Q: What does r²SCAN give for orthorhombic Si4C3Ge (Pmm2) ((001)-plane biaxial strain: -1%)?
A: The lattice constant a is 3.091 Å, the length of lattice vector b is 6.682 Å, the c-axis lattice parameter is 4.707 Å, the mass per unit volume is 3.775 g/cm3, the mean NN distance is 1.951 Å and the shortest Ge–neighbor distance in the first coordination shell is 2.289 Å.

Task: estimate the GGA-PBEsol result for rhombohedral YScIn2N4 (R3m).
Answer: lattice constant a 3.313 Å, c-axis lattice parameter 31.92 Å, mass per unit volume 6.887 g/cm3, mean NN distance 2.309 Å, shortest Sc–neighbor distance in the first coordination shell 2.251 Å and largest Sc–ligand distance in the first coordination shell 2.308 Å

Task: estimate the r2SCAN+D3(BJ) result for rhombohedral AlSiS (R-3m).
Answer: lattice constant a 3.688 Å, c-axis lattice parameter 32.45 Å, mass per unit volume 2.271 g/cm3, mean NN distance 2.321 Å, shortest S–neighbor distance in the first coordination shell 2.335 Å and largest S–ligand distance in the first coordination shell 2.335 Å

Task: estimate the GGA-PBEsol result for monoclinic BaCN2 (barium cyanamide) (C2/m).
Answer: lattice constant a 7.366 Å, length of lattice vector b 4.253 Å, c-axis lattice parameter 5.645 Å, mass per unit volume 3.702 g/cm3, mean NN distance 1.624 Å and mean Ba–neighbor distance (6 nearest neighbors) 2.778 Å
Experimentally, BaCN2 (orthorhombic, Pn21a or Pnma) has a density of 3.11 g/cm³ (single crystal, X-ray density, X-ray diffraction).

Task: estimate the r²SCAN result for monoclinic TaNbPd4 (C2/m).
Answer: lattice constant a 4.821 Å, length of lattice vector b 8.422 Å, c-axis lattice parameter 2.851 Å, mass per unit volume 12.45 g/cm3, mean NN distance 2.785 Å and mean Ta–neighbor distance (12 nearest neighbors) 2.801 Å

Q: What does r²SCAN give for triclinic Mg3Hf4Zr2 (P-1) (at p = 1 GPa)?
A: The lattice constant a is 5.533 Å, the length of lattice vector b is 5.535 Å, the c-axis lattice parameter is 7.877 Å, the mass per unit volume is 7.918 g/cm3, the mean NN distance is 3.078 Å and the shortest Mg–neighbor distance in the first coordination shell is 3.183 Å.

Q: What does r²SCAN give for tetragonal Al3P2As (I-4m2) (at p = 3 GPa)?
A: The lattice constant a is 3.875 Å, the c-axis lattice parameter is 16.43 Å, the mass per unit volume is 2.932 g/cm3, the mean NN distance is 2.364 Å, the shortest Al–neighbor distance in the first coordination shell is 2.354 Å and the largest Al–ligand distance in the first coordination shell is 2.410 Å.

Task: estimate the r²SCAN result for cubic Ti3Sb (Pm-3m).
Answer: lattice constant a 4.141 Å, mass per unit volume 6.206 g/cm3 and mean NN distance 2.928 Å

Task: estimate the r²SCAN result for InGaAlP3 (P3m1) (+1.5% biaxial strain in the (0001) plane).
Answer: lattice constant a 4.020 Å, c-axis lattice parameter 9.680 Å, mass per unit volume 3.731 g/cm3, mean NN distance 2.399 Å, shortest In–neighbor distance in the first coordination shell 2.507 Å and largest In–ligand distance in the first coordination shell 2.551 Å

Q: What does r²SCAN give for monoclinic Sr2ZrTiO6 (C2/m) ((001)-plane biaxial strain: -1.6%)?
A: The lattice constant a is 9.644 Å, the length of lattice vector b is 5.579 Å, the c-axis lattice parameter is 5.716 Å, the mass per unit volume is 5.385 g/cm3, the mean NN distance is 2.082 Å and the shortest Sr–neighbor distance in the first coordination shell is 2.534 Å.

Task: estimate the r²SCAN result for orthorhombic palladium monosilicide ((001)-plane biaxial strain: -2%).
Answer: lattice constant a 5.458 Å, length of lattice vector b 3.385 Å, c-axis lattice parameter 6.270 Å, mass per unit volume 7.713 g/cm3, mean NN distance 2.425 Å and shortest Si–neighbor distance in the first coordination shell 2.425 Å
Measurements on PdSi (Pnma) find a = 5.65, b = 3.4, c = 6.15 Å (powder, X-ray diffraction, on the paper's own axes). Measurements on unstrained PdSi (Pnma) find a density of 7.69 g/cm³.

Task: estimate the r²SCAN result for chalcopyrite GaAlN2.
Answer: lattice constant a 4.434 Å, c-axis lattice parameter 8.877 Å, mass per unit volume 4.747 g/cm3, mean NN distance 1.904 Å, shortest N–neighbor distance in the first coordination shell 1.887 Å and largest N–ligand distance in the first coordination shell 1.956 Å

Q: What does r²SCAN give for orthorhombic Na2CdI4 (Cmmm)?
A: The lattice constant a is 9.179 Å, the length of lattice vector b is 12.78 Å, the c-axis lattice parameter is 4.412 Å, the mass per unit volume is 4.273 g/cm3, the mean NN distance is 3.078 Å and the mean Na–neighbor distance (6 nearest neighbors) is 3.192 Å.

Task: estimate the HSE06 result for SrBiAsO6 (P312) (+2.4% biaxial strain in the (0001) plane).
Answer: lattice constant a 5.344 Å, c-axis lattice parameter 5.287 Å, mass per unit volume 5.938 g/cm3, mean NN distance 1.967 Å, shortest Sr–neighbor distance in the first coordination shell 2.577 Å and largest Sr–ligand distance in the first coordination shell 2.577 Å

Task: estimate the r²SCAN result for tetragonal RbNa2SbO4 (I-42m).
Answer: lattice constant a 5.951 Å, c-axis lattice parameter 7.658 Å, mass per unit volume 3.884 g/cm3 and mean NN distance 2.121 Å

Task: estimate the r²SCAN result for trigonal Mg2CdO3 (P-3m1).
Answer: lattice constant a 3.078 Å, c-axis lattice parameter 7.711 Å, mass per unit volume 5.486 g/cm3, mean NN distance 2.156 Å, shortest Cd–neighbor distance in the first coordination shell 2.333 Å and largest Cd–ligand distance in the first coordination shell 2.333 Å

Task: estimate the r²SCAN result for rhombohedral SiGe (R-3m) ((0001)-plane biaxial strain: -1.5%).
Answer: lattice constant a 3.865 Å, c-axis lattice parameter 19.33 Å, mass per unit volume 4.012 g/cm3, mean NN distance 2.378 Å, shortest Ge–neighbor distance in the first coordination shell 2.398 Å and largest Ge–ligand distance in the first coordination shell 2.400 Å

Task: estimate the r²SCAN result for Au (Fm-3m).
Answer: lattice constant a 4.127 Å, mass per unit volume 18.61 g/cm3, mean NN distance 2.918 Å and d_min(Au–any atom) 2.918 Å
In the lab, it shows a = 4.078 Å (fcc) and a density of 19.3 g/cm³ (native gold).

Task: estimate the r2SCAN+D3(BJ) result for monoclinic Al4Se3S3 (Cm).
Answer: lattice constant a 19.30 Å, length of lattice vector b 3.656 Å, c-axis lattice parameter 6.304 Å, mass per unit volume 3.464 g/cm3, mean NN distance 2.319 Å and conventional-cell β 108.1 °

Q: What does r²SCAN give for cubic TiTa2Ru (F-43m) (at p = 9 GPa)?
A: The lattice constant a is 6.288 Å, the mass per unit volume is 13.65 g/cm3, the mean NN distance is 2.723 Å and the average nearest-neighbor distance at the 8-coordinate Ta site is 2.723 Å.

Q: What does r²SCAN give for B20 RuGe (P213) (+1.5% biaxial strain in the (111) plane)?
A: The lattice constant a is 4.889 Å, the mass per unit volume is 9.875 g/cm3, the mean NN distance is 2.457 Å, the shortest Ru–neighbor distance in the first coordination shell is 2.434 Å, the largest Ru–ligand distance in the first coordination shell is 3.017 Å and the relative change in the (111) interplanar spacing is -0.847 %.
Measurements on unstrained RuGe (P213) find a = 4.847 Å (X-ray diffraction).

Q: What does r²SCAN give for hexagonal V2GaC (P6_3/mmc) ((0001)-plane biaxial strain: +3%)?
A: The lattice constant a is 3.005 Å, the c-axis lattice parameter is 12.49 Å, the mass per unit volume is 6.246 g/cm3, the mean NN distance is 2.198 Å, the shortest Ga–neighbor distance in the first coordination shell is 2.694 Å and the largest Ga–ligand distance in the first coordination shell is 3.005 Å.
Experimentally, unstrained V2GaC (MAX phase, P63/mmc) has a = 2.93, c = 12.84 Å. Experimentally, unstrained V2GaC (P63/mmc) has a density of 6.39 g/cm³ (theoretical density from lattice parameters).

Q: What does r²SCAN give for Sn2GeSi (R3m)?
A: The lattice constant a is 4.292 Å, the c-axis lattice parameter is 42.27 Å, the mass per unit volume is 4.995 g/cm3 and the mean NN distance is 2.579 Å.

Task: estimate the r²SCAN result for tetragonal Ga4As2BiP (I-4) ((110)-plane biaxial strain: +1.6%).
Answer: lattice constant a 5.801 Å, c-axis lattice parameter 11.73 Å, mass per unit volume 5.628 g/cm3, mean NN distance 2.470 Å, shortest Ga–neighbor distance in the first coordination shell 2.415 Å and largest Ga–ligand distance in the first coordination shell 2.693 Å

Task: estimate the r²SCAN result for Zn3MoN4 (Pmn21) (-2% biaxial strain in the (001) plane).
Answer: lattice constant a 6.369 Å, length of lattice vector b 5.510 Å, c-axis lattice parameter 5.379 Å, mass per unit volume 6.125 g/cm3, mean NN distance 1.911 Å and shortest Mo–neighbor distance in the first coordination shell 1.853 Å
Experimentally, Zn3MoN4 (Pmn21) has a = 6.549, b = 5.673, c = 5.311 Å (295 K, diffraction, on the paper's own axes).

Q: What does r2SCAN+D3(BJ) give for trigonal TaPt2SSe5 (P3m1) (at p = 1 GPa)?
A: The lattice constant a is 3.608 Å, the c-axis lattice parameter is 16.63 Å, the mass per unit volume is 8.840 g/cm3, the mean NN distance is 2.509 Å, the shortest S–neighbor distance in the first coordination shell is 2.407 Å and the largest S–ligand distance in the first coordination shell is 2.407 Å.

Q: What does r²SCAN give for cubic Mg2Si (magnesium silicide) (Fm-3m) ((111)-plane biaxial strain: -1%)?
A: The lattice constant a is 6.294 Å, the mass per unit volume is 2.043 g/cm3, the mean NN distance is 2.718 Å, the shortest Si–neighbor distance in the first coordination shell is 2.718 Å, the largest Si–ligand distance in the first coordination shell is 2.747 Å and the relative change in the (111) interplanar spacing is 0.399 %.
Experiment gives unstrained Mg2Si (fluorite, Fm-3m) a density of 1.94 g/cm³ (293 K). Experiment gives unstrained Mg2Si (β, cubic, Fm-3m) a = 6.39 Å (precipitate phase in Al-Mg-Si alloys).

Task: estimate the r²SCAN result for tetragonal PdAuZn (I4mm) ((001)-plane biaxial strain: +2.25%).
Answer: lattice constant a 3.011 Å, c-axis lattice parameter 10.08 Å, mass per unit volume 13.40 g/cm3, mean NN distance 2.621 Å, shortest Pd–neighbor distance in the first coordination shell 2.583 Å and largest Pd–ligand distance in the first coordination shell 3.011 Å

Q: What does r²SCAN give for triclinic Hg2MnZnS2Se2 (P1) ((001)-plane biaxial strain: +3%)?
A: The lattice constant a is 4.232 Å, the length of lattice vector b is 7.353 Å, the c-axis lattice parameter is 7.775 Å, the mass per unit volume is 6.030 g/cm3, the mean NN distance is 2.490 Å and the shortest Zn–neighbor distance in the first coordination shell is 2.391 Å.

Q: What does r2SCAN+D3(BJ) give for InGa7Se6S2 (P3m1)?
A: The lattice constant a is 3.742 Å, the c-axis lattice parameter is 32.12 Å, the mass per unit volume is 4.864 g/cm3, the mean NN distance is 2.445 Å, the shortest Ga–neighbor distance in the first coordination shell is 2.376 Å and the largest Ga–ligand distance in the first coordination shell is 2.606 Å.

Task: estimate the r²SCAN result for tetragonal Pt2CuAl (P4/mmm).
Answer: lattice constant a 3.966 Å, c-axis lattice parameter 3.497 Å, mass per unit volume 14.51 g/cm3, mean NN distance 2.644 Å and mean Pt–neighbor distance (12 nearest neighbors) 2.697 Å

Q: What does r²SCAN give for rhombohedral AlBAs2 (R3m)?
A: The lattice constant a is 3.695 Å, the c-axis lattice parameter is 36.96 Å, the mass per unit volume is 4.277 g/cm3, the mean NN distance is 2.197 Å, the shortest Al–neighbor distance in the first coordination shell is 2.351 Å and the largest Al–ligand distance in the first coordination shell is 2.464 Å.